First-principles data

DFT-r2SCAN run on nitrogen-doped Hf0.5Zr0.5O2, monoclinic P21/c polymorph, 3.12% anion-site substitution, 1.56% of O sites vacant as compensation, ε_xx = ε_yy = +2% referred to the polar phase's (001) plane, this phase's own lowest-energy orientation, one SQS realization, Hf16Zr16O61N2 (remark: not checked against measurements) finished: mean static relative permittivity at constant strain = 18.8, out-of-plane static dielectric constant at constant strain, long and twofold axes lying in the film plane = 20.8, mean high-frequency relative permittivity = 4.76, lowest principal static κ at fixed strain = 16.3, intermediate principal value of the clamped static dielectric tensor = 19.4, highest principal static relative permittivity at constant strain = 20.9
r²SCAN+rVV10 run on a-SiO2 (4.1 OH/nm²), reaction [C4H9O3P]H* + HfCl4 → [C4H9O3P]HfCl3* + HCl at a full inhibitor layer of butylphosphonic acid (bound by BuPO3H2 + OH* → PC4H10O3* + H2O; 3.4 per nm²), 1.45 nm² supercell (remark: an unconfirmed saddle; one patch of a glass that a learned potential made; the slab has a lower form) finished: q_B(reacting H, TS) from Bader charge analysis = 0.49 e, q_B(reacting O, TS) from Bader charge analysis = -1.49 e, q_B(reacting Hf, TS) from Bader charge analysis = 2.57 e, q_B(reacting Cl, TS) from Bader charge analysis = -0.52 e
DFT-r2SCAN run on CaF2 (Fm-3m), cleavage on the (111) plane, fluorite-type structure, cut between atomic planes 1.57 Å apart, with F outermost on both sides finished: rigid decohesion energy at an opening of 0.15 Å = 0.057 J m-2, rigid decohesion energy at an opening of 0.3 Å = 0.176 J m-2, rigid decohesion energy at an opening of 0.36 Å = 0.228 J m-2, rigid decohesion energy at an opening of 0.45 Å = 0.309 J m-2, rigid decohesion energy at an opening of 0.6 Å = 0.435 J m-2, rigid decohesion energy at an opening of 0.8 Å = 0.579 J m-2
DFT (LDA) run on Hf0.5Zr0.5O2:Sb (Pca2₁, 12.5% cation-site substitution, 3.12% of O sites vacant for charge balance), 0 GPa, Hf14Zr14Sb4O62 quasirandom supercell, single configuration (remark: not checked against measurements) finished: mean high-frequency relative permittivity = 5.59
ωB97M-V//ωB97X-D3(BJ) run on gas-phase dissociation SiBr(NMe2)⁺ → SiBr⁺ + NMe2 (remark: not checked against measurements) finished: dissociation energy (T = 0 K) = 2.61 eV
LAK on r²SCAN geometries run on amorphous Ga2O3, O atom (bonded to 3 Ga at 1.88 to 1.93 Å), defect-free, quenched sample 3 (remark: such values missed their lab check; a learned potential made the glass) finished: ¹⁷O C_Q = 5.07 MHz
r²SCAN on r²SCAN+rVV10 geometries run on bare Ru(0001), Si atom (bonded to N and 3 C) of intact adsorbed SiMe3(NMe2), coverage 0.99 per nm² (remark: the hole is probably overscreened in this small cell) finished: Bader charge on Si in the core-hole state, including the charge of the hole = 2.05 e, Bader electrons gained by the adsorbate upon core-hole creation (overestimates the charge transfer) = 0.43
r²SCAN + SOC run on Mo (remark: not checked against measurements) finished: electron-phonon coupling parameter = 0.416, transport lambda from the Eliashberg transport spectral function, 2∫α²_trF(ω)/ω dω = 0.387, ω_log = 23.0 meV; vs lab value: electron–phonon coupling constant = 0.41 (by McMillan's formula, inverted McMillan formula from Tc and the Debye temperature)
DFT-r2SCAN run on halite-type GaN with scandium replacing 33.3% of the host cations, 0 GPa, Ga32Sc16N48 quasirandom supercell, single configuration finished: a-axis length = 4.324 Å
DFT-r2SCAN run on Zr (P63/mmc), Ru migration by the vacancy mechanism, on Zr's site, paired with a vacancy of Zr finished: m_Ru at the TS = 0.0 μ_B, transition-state relaxation volume = -17.9 Å3, shortest Ru–Zr separation in the transition-state geometry = 2.49 Å
DFT-r2SCAN run on bcc-W(110)/RuAl(110) (CsCl structure) heterointerface, bottom-up sequence, lattice matching 11:6 (surface cells), largest strain 0.9%, in-plane rotation of close-packed rows 9° per successive crystal (remark: an idealized interface) finished: areal Bader charge density of the bottom W = 0.0 e/nm², net Bader charge per area of the upper RuAl = 0.0 e/nm²
r²SCAN with HSE06 band edges run on rutile MgF2 (P42/mnm), fluorine-site hydrogen (HF), dopant-favourable growth limit, (Δμ_H, Δμ_F) = (-0.71, -5.76) eV with respect to the elements (remark: not checked against measurements) finished: formation energy E_f of the defect with charge +2 for a Fermi level at the top of the valence band = -7.56 eV, formation energy E_f of the defect with charge 0 for a Fermi level at the top of the valence band = 0.40 eV, E_form (E_F at midgap) = 0.40 eV
scalar-relativistic ωB97M-V run on an isolated pair of neutral Rb and Ba atoms, lowest electronic state found, relative to the separate atoms (remark: not checked against measurements) finished: potential energy of interaction with the atoms 0.8 Å apart = 615.6 eV, potential energy of interaction with the atoms 0.9 Å apart = 398.4 eV, potential energy of interaction with the atoms 1 Å apart = 270.9 eV, potential energy of interaction with the atoms 1.1 Å apart = 189.7 eV, potential energy of interaction with the atoms 1.2 Å apart = 135.0 eV, potential energy of interaction with the atoms 1.3 Å apart = 96.80 eV
r²SCAN+rVV10 run on tetragonal (P42/nmc) HfO2 with Ce on 37.5% of the cation sites, stress-free, one quasi-random Hf20Ce12O64 cell (remark: the tetragonal cell is distorted, and is tetragonal only on average) finished: mean Bader charge on Ce atoms = 2.41 e, mean Bader charge on Hf atoms = 2.73 e, mean Bader charge on O atoms = -1.30 e
ωB97M-V//ωB97X-D3(BJ) run on dissociation of gas-phase LuH⁺ into Lu⁺ and H (remark: not checked against measurements) finished: dissociation energy (T = 0 K) = 1.62 eV
r²SCAN+rVV10 on rescaled rev-vdW-DF2 geometries run on W in place of one Nb atom 1.2 Å below the Si-terminated NbSi2(10-12) surface (remark: the same calculation in rev-vdW-DF2 missed its lab check on pure metals) finished: ΔE_sub (W from W(s), Nb to Nb(s)) = 0.82 eV, E_segr from a like site at 4.1 Å depth to this site (negative if exothermic) = 0.02 eV
r²SCAN ΔSCF on r²SCAN+rVV10 geometries run on bare (0001)-oriented slab of hexagonal La2O3, C atom (in C2H3O2; bonded to 3 H and C) of reacted acetic acid (split into C2H3O2 (on La) and H (on O)), at a coverage of 0.83/nm² (remark: not checked against measurements; other products may be lower) finished: initial-state C 1s binding energy shift with respect to C bound to 3 H and another C in gaseous AcOH = -0.12 eV
B3LYP-D4/C-PCM run on second intermediate species formed as HF splits the silicon–oxygen bond of Si(OH)3-OSiH3 (a cluster mimicking SiO2) in aqueous solution, 4 further explicit waters, etchant at 1 mol/L, associative path; at this point: adduct finished: r(Si–O_leaving) = 1.888 Å, d(Si–F) of the new bond = 1.691 Å, ∠(new ligand–central atom–leaving group) = 179 degrees
r²SCAN-D4/SMD//B3LYP-D4 with no outer waters run on [Ru(H2O)6]³⁺(aq) + C3H10N2(aq) ⇌ [Ru(C3H10N2)(H2O)4]³⁺(aq) + 2 H2O, ligand, in any protonation state: 1,3-diaminopropane (remark: the same calculation in ωB97M-V/SMD missed its lab check; the method's mean absolute error on like measurements is 8.8 log units) finished: log₁₀ K_bind (25 °C) = 29.7
DD-PBE0 run on O interstitial in amorphous In-Ga-Zn-O (In:Ga:Zn = 1:2:1), at a site where it rests at charge 0 as a peroxide ion, with O bonded to Ga at 1.91 Å, Ga at 2.11 Å, and O bonded to Ga at 1.95 Å, Zn at 2.03 Å, Fermi level at the conduction band minimum, against ½O2 (remark: a learned potential made the glass; not checked against measurements, and a related check on crystals missed; a single hole may be bound too weakly; one site in one model; includes a lasting rearrangement of the glass) finished: energy of formation for charge state -1 = -0.07 eV
rev-vdW-DF2 with HSE06 band edges run on α-Si3N4, silicon-site phosphorus (PSi), at the 6c position, 4 × N at ⟨d⟩ = 1.73 Å, Δμ = 0 for every species exchanged, relative to its elemental phase (remark: not checked against measurements) finished: E_form (E_F at midgap) = 3.00 eV, favoured charge state with the Fermi energy at the middle of the band gap = 1 e
ωB97X-D3(BJ) run on intermediate of the gas-phase reaction Hf(CH3O)(MeCp)2(CH3) + cyclo[OSiH2OSiH2] → Hf(OSiH2OSiH2OCH3)(MeCp)2(CH3), singlet, with both the old and the new bonds; second reactant: a molecular model of a siloxane ring of two Si; surface modeled: silica finished: entropy relative to the separated reactants at 298 K and 1 bar = -198.7 J/(mol K), overall charge on the first reactant's atoms by Hirshfeld (stockholder) partitioning = 0.20 e
DFT-PBEsol run on Σ39 (752)[-111] symmetric tilt grain boundary in CsCl-type RuAl (remark: not checked against measurements) finished: grain boundary energy = 1.660 J m-2
r²SCAN on r²SCAN+rVV10 geometries run on a-SiCN:H with 39 at.% H (modeled as Si36N22C28H54), reaction Si-H + NH3 → Si-NH2 + H2 of one molecule with one Si-H bond, minimum from a search over such bonds (remark: barely checked against measurements; the glass is a bond-switching model; probably about 0.2 eV too low, to judge by coupled cluster on molecules) finished: transition state energy E_TS (referenced to the free gas and pristine glass) = 1.11 eV
r²SCAN+rVV10 run on Cu_2 on H-terminated Ge(100)-(2×1), one H per dimer atom, prior to any reaction with the substrate (remark: this method missed its lab check; rests on an intact structure that is metastable against reacting with the surface) finished: energy of the heaped or upright form less the flat-lying form = 0.64 eV
B2GP-PLYP-D3(BJ)//ωB97X-D3(BJ) run on O⁺ fragment ion production via e⁻ + TaO(OH)3 → Ta(OH)3 + O⁺ + 2e⁻ in the gas phase (remark: not checked against measurements) finished: reaction threshold energy from thermochemistry at 0 K = 21.81 eV
DFT-r2SCAN run on Ga-Zn-O in the amorphous phase (Ga:Zn at. ratio 5:1), Ga atom (bonded to 5 O; to 4 O without the defect; 3.42 Å from the defect) at interstitial H (charge -1; as H on metal; nearest metals Ga at 1.6 Å, Ga at 2.1 Å, Ga at 3.0 Å, Ga at 3.1 Å and Zn at 3.3 Å) (remark: such values missed their lab check; a learned potential made the glass; usually not the lowest form at this charge; includes a lasting rearrangement of the glass) finished: gallium-71 quadrupolar coupling C_Q = 12.1 MHz, electric field gradient asymmetry parameter = 0.77
DD-PBE0 run on F on O's site in amorphous InGaZnO4, at an O site originally bonded to Zn at 1.91 Å, In at 2.09 Å, In at 2.18 Å, In at 2.27 Å (remark: a learned potential made the glass; not checked against measurements; one site in one model) finished: incorporation energy of ½F2 into the O vacancy (initial charge 0, final charge +1, Fermi energy at the CBM, negative if exothermic) = -3.53 eV, incorporation energy of ½F2 into the O vacancy (initial charge +2, final charge +1, Fermi energy at the CBM, negative if exothermic) = -5.65 eV
DFT-PBEsol run on a (001) superlattice of perovskite SrTiO3 and LaAlO3, 1 and 1 cation planes in turn, stress-free, space group P4bm, pseudocubic axes a ≤ b (remark: not checked against measurements) finished: unit-cell dimension a = 3.817 Å, lattice constant b = 3.817 Å, lattice parameter c = 3.864 Å, cell volume divided by the number of formula units = 56.30 Å3, average cation–anion–cation bond angle between linked octahedra = 170.1 degrees
ωB97M-V//ωB97X-D3(BJ) run on the gas-phase dissociative ionization e⁻ + IrH2F2 → IrHF2 + H⁺ + 2 e⁻ (remark: not checked against measurements) finished: reaction threshold energy from thermochemistry at 0 K = 15.99 eV
r²SCAN+rVV10 run on SiMe3(OEt) adsorbed on hydroxylated monoclinic ZrO2(-111), with 4.5 bridging OH per nm², molecular adsorption, coverage 0.75 nm⁻² (remark: not checked against measurements; a bond of the surface opens) finished: adsorption energy E_ads (negative = exothermic) = -1.07 eV
r²SCAN+rVV10 run on freestanding (100)-oriented Hf0.5Zr0.5O2 thin film 6 cation layers thick, cut from the ferroelectric orthorhombic Pca2_1 phase, polar direction c, Hf/Zr/Hf/Zr plane sequence, each surface loses 2 O and gains as many NH per 26 Å² cell (remark: not checked against measurements) finished: deviation of the cation interplanar spacing d_1,2 from its bulk value (planes indexed from the surface with positive polarization charge) = -3.1 %, deviation of the cation interplanar spacing d_2,3 from its bulk value (planes indexed from the surface with positive polarization charge) = 0.4 %, deviation of the cation interplanar spacing d_3,4 from its bulk value (planes indexed from the surface with positive polarization charge) = 0.4 %, deviation of the cation interplanar spacing d_4,5 from its bulk value (planes indexed from the surface with positive polarization charge) = 0.3 %, deviation of the cation interplanar spacing d_5,6 from its bulk value (planes indexed from the surface with positive polarization charge) = -3.0 %